Simulation summary

compound & symmetry & system & method & remark & theoretical lowest direct bandgap [eV] & measured \\
\hline
hexagonal InGaO$_3$ & P6$_3$/mmc & +1% isotropic strain within the (0001) plane & DFT-PBE & - & 1.743 & unstrained InGaO3 (β-Ga2O3 type, C2/m): band gap 3.3 eV (approximate) \\
TeSe & P3$_2$21 & -0.8% isotropic strain within the (0001) plane & PBE+D3(BJ) & doubtful: the gap is so narrow that the bands may be crossed or inverted & 0.063 & unstrained Se0.5Te0.5 (alloy, P3121): optical gap 0.75 eV (approximate, nominal composition, optical absorption) \\
hafnium titanate & P$\bar{4}$m2 & - & HSE03 & - & 3.687 & - \\
TaVO$_5$ & Cm & +4.5% [100] uniaxial strain & DFT-PBEsol & - & 1.642 & - \\
InGa2P3 & P3m1 & -3.6% biaxial strain in the (11-20) plane, other dimensions held & GW (G0W0 from LDA) & - & 1.701 & - \\
HgZnSe$_2$ & R3m & - & AM05 & doubtful: the gap is so narrow that the bands may be crossed or inverted & 0.038 & - \\
4H-SiC & P63mc & +1.2% shear strain between [11-20] and [1-100] & GW (G0W0 from PBE) & - & 4.239 & unstrained SiC (3C, F-43m): smallest direct gap 5.8 eV (X5v-X1c critical point transition, assigned with band calculation, reflectivity) \\
MgPb$_2$Zn$_5$Te$_8$ & P3m1 & constrained to the MgCd$_2$Zn$_5$Te$_8$ lattice & HSE06@PBE & - & 1.123 & - \\
WMoTe$_4$ & P$\bar{6}$m2 & - & r²SCAN+rVV10 & - & 0.972 & - \\
GaAl$_3$O$_6$ & R$\bar{3}$ & +2% isotropic strain within the (0001) plane & PBE+D3(BJ) & - & 4.051 & GaAl3O6 (alloy, R-3c): band gap 7.88 eV (film, XPS energy-loss onset) \\
orthorhombic cadmium metastannate & - & - & LAK & - & 1.965 & optical gap 3.0 eV (at an unstated temperature) \\
Cs$_3$IBr$_2$ & P$\bar{6}$m2 & - & GW (G0W0 from PBE) & - & 5.980 & - \\